First-principles data

Compound	Symmetry	observed	Theory	Result
MgSnO3	R32	-	r²SCAN	volume 11 Å³ per atom
half-Heusler ZrPdSn	-	volume 21.05 Å³/atom (diffraction)	r²SCAN	volume 21 Å³ per atom
ZnInGaTe2Se2	C2	-	HSE06	max. Γ phonon freq. (computed cell) 228.0 cm-1; mixing enthalpy with respect to C2 ZnIn2Te2Se2 and C2 ZnGa2Te2Se2 7.453 meV atom⁻¹
In2Al2PN3	P3m1	-	GGA-PBEsol	density of states N(E) averaged over approximately E_F ± 0.2 eV 0.071 states/eV per atom